Computed values

1. PtAl4 (C2/m): r2SCAN bulk modulus 118 GPa
2. Ge₃N₄ (P4̄3m, cubic): r2SCAN bulk modulus 174 GPa; vs experiment: Ge3N4 (Fd-3m): bulk modulus 295 GPa (powder, high-pressure equation of state)
3. Ni₃PtZn₄ (I4/mmm, tetragonal): r2SCAN bulk modulus 177 GPa
4. NbIr₂B₂ (Cc, monoclinic): r2SCAN bulk modulus 303 GPa
5. Li₂MgCd₄SiTe₈ (I4̄m2, tetragonal): r²SCAN+rVV10 bulk modulus 32 GPa
6. Ba₂La₄Mg₃HfTa₂O₁₈ (P2₁/c, monoclinic): r2SCAN bulk modulus 146 GPa
7. TlSbTe₂ (R3̄m, rhombohedral): r2SCAN bulk modulus 33 GPa
8. ScTi2N3 (I4/mmm): r2SCAN bulk modulus 261 GPa
9. InSnTaO₆ (P4₂nm, tetragonal): r2SCAN bulk modulus 211 GPa
10. Be4GeTe5 (P3m1): r²SCAN+rVV10 bulk modulus 56 GPa
11. Zr2S3 (R-3): r²SCAN+rVV10 bulk modulus 83 GPa
12. HoGa₂ (P6/mmm, hexagonal): r2SCAN bulk modulus 85 GPa
13. Y₂CTe (R3̄m, rhombohedral): r²SCAN+rVV10 bulk modulus 93 GPa
14. MgNi2Ge (Fm-3m): PBEsol bulk modulus 144 GPa
15. ZnCoCr₄O₈ (F4̄3m, cubic): r²SCAN+U bulk modulus 198 GPa
16. Sc₂ZrN₃ (P3̄m1, trigonal): r2SCAN bulk modulus 229 GPa
17. Na₂AgCu₃O₆ (C2/m, monoclinic): r²SCAN+U bulk modulus 89 GPa
18. YCl₂ (P6₃/mmc, hexagonal): PBEsol bulk modulus 13 GPa
19. Ta₅Se₈ (Pmma, orthorhombic): r²SCAN+rVV10 bulk modulus 91 GPa
20. Ba2In4AsP3 (P3m1): r²SCAN+rVV10 bulk modulus 54 GPa
21. LaTi(BO3)2 (P-1): r²SCAN+U bulk modulus 148 GPa
22. Sc₅O₇ (C2/m, monoclinic): r2SCAN bulk modulus 193 GPa
23. Sc₂Tc₃Ru (P6₃/mmc, hexagonal): r2SCAN bulk modulus 202 GPa
24. ZnMnS₂ (I4̄2d, tetragonal): r2SCAN bulk modulus 69 GPa